Calculated properties

Q: What does r2SCAN meta-GGA give for tetragonal ScZrGa [I4mm, #107]?
A: The density of states N(E) averaged over approximately E$_F$ ± 0.2 eV is 0.662 states/eV per atom, the average Fermi velocity is 3.600 10⁵ m/s, the Hill shear modulus is 42.92 GPa, the E$_{VRH}$ is 111.2 GPa, the elastic stiffness coefficient c$_{11}$ is 147.0 GPa and the elastic stiffness coefficient c$_{12}$ is 43.14 GPa.

Task: estimate the DFT (PBEsol) result for hexagonal Hf$_2$GeN [P6$_3$/mmc, #194] (-1.2% biaxial strain in the (0001) plane).
Answer: volume 14.7 Å³ per atom

Task: estimate the r2SCAN meta-GGA result for InGa5Sb6 [Pmm2].
Answer: volume 29.8 Å³ per atom

Task: estimate the PET-MAD-S 1.6+D3(BJ) (machine-learned potential) result for rhombohedral InAl$_4$As$_4$Bi [R3m, #160].
Answer: elastic stiffness coefficient c$_{44}$ 29.75 GPa, Hill-averaged Poisson ratio 0.277, v$_L$ (polycrystal) 4.653 km/s, polycrystalline transverse sound velocity 2.583 km/s and Debye temperature (elastic) 291.8 K

Task: estimate the PET-OMAD-S (machine-learned potential) result for orthorhombic ordered Sr$_{0.5}$Ca$_{0.5}$Ir$_2$Ge$_2$ [Cmmm, #65].
Answer: volume 18.1 Å³ per atom

Q: What does DFT-LDA give for Hg2Zn4S5Se [R3m] (remark: doubtful: it includes the strain energy of another functional's geometry)?
A: The formation enthalpy is -0.60 eV atom⁻¹.

Q: What does HSE06 hybrid DFT give for triclinic ordered Zn$_{0.25}$Cd$_{0.75}$AlAsO [P1, #1]?
A: The maximum phonon frequency at Γ (simulation cell) is 684.1 cm-1 and the excess enthalpy over a mechanical mixture of Pca21 ZnAlAsO and Pca21 CdAlAsO is -0.844 meV per atom.

Task: estimate the DFT (PBEsol) result for trigonal InGa$_5$As$_3$Sb$_3$ [P3m1, #156] (+1.6% biaxial strain in the (0001) plane).
Answer: volume 27.2 Å³ per atom

Q: What does r2SCAN meta-GGA give for hexagonal Zr$_6$RuAlC$_4$ [P$\bar{6}$m2, #187]?
A: The volume is 15.4 Å³ per atom.

Q: What does r2SCAN meta-GGA give for Si3CGe2 [I-4m2]?
A: The unit-cell parameter a is 3.623 Å, the lattice parameter c is 15.62 Å, the crystallographic density D$_x$ is 3.913 g cm⁻³ and the mean nearest-neighbor separation is 2.193 Å.

Q: What does r²SCAN-L give for Zn2PtAg [P4/mmm]?
A: The density of states N(E) averaged over approximately E$_F$ ± 0.2 eV is 0.235 states/eV per atom.

Task: estimate the r2SCAN meta-GGA result for tetragonal Sr$_3$Sc$_2$O$_5$S [P4/mmm, #123] (+2.25% biaxial strain in the (001) plane, other dimensions held) (remark: without LO-TO splitting).
Answer: ω$_{max}$(Γ) 734 cm-1

Task: estimate the DFT (PBEsol) result for tetragonal In$_2$SSe$_2$ [I4$_1$md, #109].
Answer: static dielectric constant ε$_0$ 8.5

In experiments on BaCu4As2 (R-3m), the volume is 18.09 Å³/atom (diffraction).
Q: What does HSE06 hybrid DFT give for orthorhombic BaCu$_4$As$_2$ [Cmmm, #65]?
A: The volume is 18.9 Å³ per atom.

Task: estimate the DFT (PBEsol) result for orthorhombic ordered K$_{0.5}$Na$_{0.5}$Mg$_{0.25}$Zn$_{0.75}$P [Fmm2, #42].
Answer: formation enthalpy -0.46 eV atom⁻¹

Q: What does PET-OMat-S (machine-learned potential) give for cubic ordered InAs$_{0.25}$P$_{0.75}$ [Pm$\bar{3}$m, #221] (+2% uniaxial strain along [110], other dimensions held)?
A: The frequency of the lowest Γ-point optical mode (negative values denote imaginary frequencies) is 22.77 cm-1.

Task: estimate the r2SCAN meta-GGA result for GeSiN2O [Cc].
Answer: formation enthalpy -1.28 eV atom⁻¹

Q: What does HSE06 hybrid DFT give for monoclinic CuAgHgSnSe$_2$Te$_2$ [C2, #5] (-0.8% biaxial strain in the (010) plane)?
A: The elastic strain energy is 0.595 meV per atom and the average in-plane normal stress (+ tensile, − compressive) is -0.417 GPa.

Task: estimate the r2SCAN meta-GGA result for orthorhombic ZnLuNO [Pmma, #51].
Answer: crystallographic density D$_x$ 8.396 g cm⁻³, mean nearest-neighbor separation 2.042 Å, unit-cell parameter a 4.746 Å, cell length b 3.711 Å, lattice parameter c 6.072 Å and ⟨d⟩ from the Zn site to its 5 NNs 2.170 Å

Q: What does DFT (PBEsol) give for FrScSe2 [R-3m]?
A: The frequency of the lowest Γ-point optical mode (negative values denote imaginary frequencies) is 52.35 cm-1, the direction-averaged optical dielectric constant is 7.239, the polarization-averaged long-wavelength refractive index is 2.691 and the birefringence Δn (n$_e$ − n$_o$) is -0.224.

Task: estimate the EAM (force field) result for cubic Mo$_3$Ni [Pm$\bar{3}$n, #223].
Answer: v$_L$ (polycrystal) 5.862 km/s, polycrystalline transverse sound velocity 3.159 km/s and Debye temperature (elastic) 423.3 K

Task: estimate the SevenNet-l3i5 (machine-learned potential) result for tetragonal Pd$_2$Ni [I4/mmm, #139] (remark: doubtful: it relaxed to a cell whose proportions differ from the given one's by over 8%).
Answer: formation enthalpy 0.04 eV atom⁻¹

Measurements on Sn0.25Pb0.75Te (alloy, Fm-3m) find a highest zone-centre phonon of 35.7 cm⁻¹ (film, 300 K, infrared reflectivity).
Task: estimate the r2SCAN meta-GGA result for orthorhombic Pb$_3$SnTe$_4$ [Cmmm, #65] (remark: without LO-TO splitting).
Answer: ω$_{max}$(Γ) 110 cm-1

Q: What does r2SCAN meta-GGA give for Mg5SSeTe3 [R3m] (-1.6% uniaxial strain along [0001])?
A: The static dielectric constant ε$_0$ is 7.3.

Q: What does PET-MAD-S 1.6 (machine-learned potential) give for La7In [Fm-3m] (+1.5% uniaxial strain along [110]) (remark: doubtful: this method may have relaxed the cell to another structure than the given one)?
A: The frequency of the lowest Γ-point optical mode (negative values denote imaginary frequencies) is -31.67 cm-1.

Q: What does r2SCAN meta-GGA give for Y6SnGeC2 [Fm-3m]?
A: The formation enthalpy is -0.76 eV atom⁻¹.

Task: estimate the HSE06 hybrid DFT result for hexagonal LaPtCu$_4$ [P$\bar{6}$m2, #187].
Answer: formation enthalpy -0.41 eV atom⁻¹

Q: What does PBEsol+D3+SOC give for tetragonal Ba$_2$Mg [I4/mmm, #139]?
A: The density of states N(E) averaged over approximately E$_F$ ± 0.2 eV is 1.253 states/eV per atom and the average Fermi velocity is 3.265 10⁵ m/s.

Q: What does BEEF-vdW give for rhombohedral ZnAl [R$\bar{3}$m, #166]?
A: The density of states N(E) averaged over approximately E$_F$ ± 0.2 eV is 0.337 states/eV per atom, the free-carrier plasma energy averaged over all directions is 10.33 eV, the basal-plane Drude plasma energy ħω_p is 9.919 eV, the ħω_p,c is 11.11 eV, the direction-averaged ρλ is 6.711 10⁻¹⁶ Ω m² and the (ρλ)_ab is 7.060 10⁻¹⁶ Ω m².

When GaN (P63mc) is measured, the Young's modulus is 323 GPa (single crystal, 298 K). When GaN (hexagonal, P63mc) is measured, the shear modulus is 121 GPa (Voigt average of measured single-crystal stiffnesses).
Q: What does DFT (PBEsol) give for orthorhombic gallium nitride (GaN) [Cmc2$_1$, #36]?
A: The Hill shear modulus is 108.0 GPa, the E$_{VRH}$ is 271.9 GPa, the elastic stiffness coefficient c$_{11}$ is 345.3 GPa, the elastic stiffness coefficient c$_{12}$ is 127.5 GPa, the elastic stiffness coefficient c$_{13}$ is 91.40 GPa and the elastic stiffness coefficient c$_{33}$ is 384.4 GPa.

Task: estimate the r2SCAN meta-GGA result for CaCdGe [P4/nmm].
Answer: density of states N(E) averaged over approximately E$_F$ ± 0.4 eV 0.179 states/eV per atom

Q: What does HISS give for tetragonal MnAlSi [I4mm, #107]?
A: The bulk modulus is 207 GPa.